DFT results

InGa3BP5 (space group R3m), -2.25% biaxial strain in the (11-20) plane, other dimensions held by MACE-MPA-0 (machine-learned potential) -> ΔE vs. the undeformed cell 12.41 meV/atom, ⟨σ∥⟩ (tension positive) -4.580 GPa
Ni₅Ti (space group Cmmm, orthorhombic) by r2SCAN -> distance from titanium to the furthest atom in its first coordination sphere 2.532 Å
InMg₂O₆Sb (space group R3, rhombohedral) by optPBE-vdW -> compression modulus 147 GPa
Ni2AuZn (space group I4/mmm), -2.25% biaxial strain in the (001) plane by r2SCAN-L -> average electron speed at the Fermi level 3.158 10⁵ m/s, ΔE vs. the undeformed cell 3.626 meV/atom, ⟨σ∥⟩ (tension positive) -2.565 GPa
Ni2MnGa (space group Fm-3m) by PBEsol -> N(E) within ~0.2 eV of EF 0.675 states/eV per atom, average electron speed at the Fermi level 4.183 10⁵ m/s, spin polarisation of the electronic states near the Fermi level -31.51 %, largest local spin magnetic moment μ_spin 3.205 μ_B; vs measured: ordered moment = 3.84 μB (L2_1 austenite, for Mn, neutron diffraction)
CaMn₂Rb₂Te₄ (space group C2/m, monoclinic) by r2SCAN -> largest local spin magnetic moment μ_spin 4.301 μ_B
HfIr₆Sn (space group P4/mmm, tetragonal) by PBEsol -> N(E) within ~0.2 eV of EF 0.765 states/eV per atom
CaZrSeO6 (space group P312) by PBEsol -> compression modulus 105 GPa
BaS₄Se₂Ta₂ (space group Cm, monoclinic), at 1 GPa by r2SCAN0 -> theoretical minimum direct band gap 2.674 eV
AsIr₂LaSi (space group I4mm, tetragonal) by PBEsol (remark: without LO-TO splitting) -> highest-frequency Γ mode without LO–TO splitting 380 cm⁻¹
niobium (space group Fd3̄m, cubic) by HISS -> N(E) within ~0.2 eV of EF 0.737 states/eV per atom, Hill-averaged shear modulus GH 47.54 GPa, VRH-averaged elastic modulus E 131.9 GPa, energy relative to the body-centred cubic (bcc) structure 96.93 meV/atom, Poisson's ratio νH in the Hill approximation 0.387, isotropic aggregate VP 5.561 km s⁻¹; vs measured: Nb (Im-3m): shear modulus = 37.2 GPa (293 K, isotropic aggregate), longitudinal speed of sound = 4.92 km/s (polycrystal, 293 K); Nb (bcc, Im-3m): Young's modulus = 104.9 GPa (polycrystal, 298 K), Poisson's ratio = 0.399
Bi₃O₁₆SbV₄ (space group P2, monoclinic), +1.6% biaxial strain in the (100) plane by HSE06 -> theoretical energy gap 3.06 eV
wurtzite zinc sulfide, +2.4% shear strain between [1-100] and [11-20] by PBEsol -> electron effective mass 0.17 mₑ; vs measured: unstrained ZnS (P63mc): electron mass = 0.28 m_e (experimental value quoted from Madelung's 1992 compilation)
Al₄As₃Sb (space group R3m, rhombohedral), +2% uniaxial strain along [0001] by r2SCAN -> atomic volume 24.8 Å³ per atom
Ba4Mg4AlGa3 (space group I4mm), +1.5% uniaxial strain along [110] by PET-OMat-S (machine-learned potential) -> ΔE vs. the undeformed cell 0.902 meV/atom, uniaxial normal stress (compression negative) 0.620 GPa
Nb2MoReTe8 (space group P3m1) by r2SCAN+rVV10 -> formation enthalpy -0.30 eV/atom
indium bismuthide (space group P6̄m2, hexagonal), -1% uniaxial strain along [0001] by TM (remark: doubtful: it relaxed to a cell whose proportions differ from the given one's by over 8%) -> N(E) within ~0.2 eV of EF 0.538 states/eV per atom, average electron speed at the Fermi level 11.02 10⁵ m/s, ΔE vs. the undeformed cell 0.227 meV/atom, uniaxial normal stress (compression negative) -0.624 GPa
C₆H₈B₂Se₄ (space group P1̄, triclinic) by r2SCAN+D3(BJ) -> formation enthalpy -0.06 eV/atom
lanthanum gallate (space group Pm3̄m, cubic) by PBEsol (remark: doubtful) -> hole conductivity effective mass (directional harmonic mean) 0.976 mₑ
Hg₄SSe₅Zn₂ (space group P3m1, trigonal) by PET-MAD-S 1.6+D3(BJ) (machine-learned potential) -> compression modulus 54 GPa
H4CuO2Cl2 (space group Pmna), at 7.5 GPa by r2SCAN+D3(BJ) -> net magnetization 0.11 μB per atom
Cu4Cd3PbBi4 (space group P-43m) by HSE06 -> N(E) within ~0.4 eV of EF 0.266 states/eV per atom
IrO₆Sr₂Zr (space group C2/m, monoclinic), at 6 GPa by LDA -> N(E) within ~0.2 eV of EF 0.537 states/eV per atom, largest local spin magnetic moment μ_spin 0.001 μ_B
Au₂CaMgSi₂ (space group P3̄m1, trigonal) by PET-OMat-S (machine-learned potential) -> compression modulus 72 GPa